DFT results

When the Mo-Ag compound MoAg (space group P4/nmm) is calculated with DFT-r2SCAN, the product of resistivity and electron mean free path in the ab plane is 8.787 10⁻¹⁶ Ω m² and the c-axis resistivity–mean free path product is 10.48 10⁻¹⁶ Ω m².
Measurements on Al2Pt (Fm-3m) at ambient pressure find a volume of 17.20 Å³/atom (diffraction). We ran DFT (LDA) on CaF2-type Al<sub>2</sub>Pt (at 1.5 GPa) and found that its mean atomic volume is 16.6 Å³/atom.
Experimentally, CdTe (F-43m) has a shear modulus of 13.9 GPa (polycrystal) and a Young's modulus of 36.5 GPa. Experimentally, CdTe (zincblende, F-43m) has a Poisson's ratio of 0.41 and a longitudinal speed of sound of 3.35 km/s. We ran DFT-PBEsol on B1 CdTe and found that its mean density of states in a window of roughly ±0.2 eV centred on E<sub>F</sub> is 0.444 states/eV per atom, its mean magnitude of the group velocity on the Fermi surface is 5.995 10⁵ m/s, its Hill-averaged shear modulus G<sub>H</sub> is 22.34 GPa, its E<sub>VRH</sub> is 59.22 GPa, its Poisson's ratio from the Hill-averaged bulk and shear moduli is 0.326 and its longitudinal sound speed in the polycrystalline material is 3.426 km/s.
Experiment gives KTaO3 (Pm-3m) a = 3.989 Å (cubic perovskite) and a density of 7.015 g/cm³ (cubic, single crystal). We ran DFT-r2SCAN on the potassium tantalum oxide KTaO<sub>3</sub> (space group Pm-3m) and found that its cell length a is 3.996 Å, its ρ<sub>calc</sub> is 6.976 g/cm3 and its mean NN distance is 2.163 Å.
In the lab, ZrRu (Pm-3m) shows a volume of 17.16 Å³/atom (diffraction). When B2 ZrRu (space group Pm-3m) is calculated with DFT-PBE, the mean atomic volume is 17.5 Å³/atom.
We ran PET-OMAD-S (machine-learned potential) on the cesium bismuth selenide CsBiSe<sub>2</sub> (space group R-3m) (remark: without LO-TO splitting) and found that its top zone-centre optical mode is 147 cm-1.
In the lab, RuSc (Pm-3m) shows a volume of 16.43 Å³/atom (diffraction). We ran PBE+SOC on B2 RuSc (space group Pm-3m) and found that its mean atomic volume is 16.6 Å³/atom.
When the gallium aluminum arsenide Ga<sub>2</sub>AlAs<sub>3</sub> (space group I-4m2) is calculated with PET-MAD-S 1.6 (machine-learned potential), the orientation-averaged phonon thermal conductivity at 300 K is 32.78 W/m·K, the phonon thermal conductivity κ<sub>ph</sub> in the plane normal to c at 300 K is 36.25 W/m·K, the κ<sub>L</sub>,c(300 K) is 25.83 W/m·K and the κ<sub>l</sub>,avg (300 K, no isotope scattering) is 33.35 W/m·K.
When cubic Rb<sub>2</sub>S (at 2 GPa) is calculated with DFT-PBEsol, the calculated smallest direct gap is 2.757 eV.
We ran DFT-PBE on the scandium indium nitride ScInN<sub>2</sub> (space group R-3m) (shear strain of +5.4% between the [0001] and [1-100] directions) and found that its electron effective mass is 0.70 m0.
When the gallium arsenide GaAs (shear strain of +2.25% between the [110] and [001] directions) is calculated with DFT-PBEsol, the strain energy is 1.918 meV/atom and the τ<sub>shear</sub> is 1.196 GPa.
In experiments on ZnO (P63mc), the volume is 11.90 Å³/atom (293 K, diffraction). When the zinc oxide ZnO is calculated with PET-OMAD-S+D3(BJ) (machine-learned potential), the mean atomic volume is 11.6 Å³/atom.
When the barium aluminum tantalum oxide Ba<sub>2</sub>AlTaO<sub>6</sub> (space group Fm-3m) is calculated with DFT-PBEsol (remark: doubtful), the directional harmonic mean hole mass ⟨1/m<sub>h</sub>*⟩⁻¹ is 1.179 m0.
We ran DFT-PBEsol on wurtzite GaN (space group P63mc) (-3% biaxial strain in the (0001) plane, other dimensions held) and found that its mean NN distance is 1.905 Å, its shortest center-to-vertex distance in the Ga coordination polyhedron is 1.905 Å and its first-shell Ga bond distance (max.) is 1.922 Å.
In the lab, LiI (Fm-3m) shows a volume of 27.00 Å³/atom (diffraction). When LiI (space group P63mc) is calculated with DFT-PBEsol, the mean atomic volume is 31.8 Å³/atom.
When AgCl (Fm-3m) is measured, the bulk modulus is 44 GPa. When B1 AgCl is calculated with DFT-PBEsol, the K<sub>0</sub> is 57 GPa.
We ran DFT-r2SCAN on HfNbCN (space group P3m1) and found that its phonon-limited in-plane resistivity ρ<sub>ab</sub> at 300 K is 32.80 μΩ cm, its ρ<sub>ph</sub>(300 K) along c is 18.32 μΩ cm, its electron-phonon coupling parameter is 0.292 and its electron MFP at 300 K is 15.06 nm.
We ran PET-OMat-S (machine-learned potential) on BGaInP<sub>3</sub> (space group Imm2) and found that its formation energy per atom is -0.08 eV/atom.
When the gallium antimonide GaSb (at 4 GPa) is calculated with DFT-PBEsol, the mean atomic volume is 26.7 Å³/atom.
When the indium gallium aluminum phosphide InGaAlP<sub>3</sub> (space group Imm2) is calculated with DFT-PBEsol, the K<sub>0</sub> is 79 GPa.
When La<sub>4</sub>PTe<sub>3</sub> (space group Pm-3m) is calculated with DFT (LDA), the K<sub>0</sub> is 71 GPa.
When ZrSc3N4 (space group Pm-3m) is calculated with MS2 (remark: doubtful: it includes the strain energy of another functional's geometry), the energy relative to the composition-weighted average of ZrN and ScN in their Fm-3m forms is -40.51 meV/atom.
As measured, CCaO3 (R-3c) has a formation enthalpy of -1206.9 kJ/mol (calcite). When calcite CCaO<sub>3</sub> (space group R-3c) is calculated with DFT-PBE (remark: doubtful: it includes the strain energy of another functional's geometry), the formation energy per atom is -2.29 eV/atom.
When the barium molybdenum tungsten oxide Ba<sub>2</sub>MoWO<sub>8</sub> (space group I-4) is calculated with HSE06@PBE, the calculated E<sub>gap</sub> is 5.93 eV.